First-principles data

formula & symmetry & lab value & theory & average volume per atom [Å³ per atom] \\
\hline
Rb2AgLuI6 & Fm-3m & - & HSE & 43.3 \\
Cs$_{6}$GaSb$_{3}$ & P2$_{1}$/m & volume = 44.01 Å³/atom (diffraction) & GGA-PBE & 47.0 \\
DyNbRh6 & Fm-3m & - & r²SCAN & 15.2 \\
PtIn$_{6}$Ge$_{2}$O$_{9}$ & Fm$\bar{3}$m & volume = 14.14 Å³/atom (293 K, diffraction) & GGA-PBE & 14.9 \\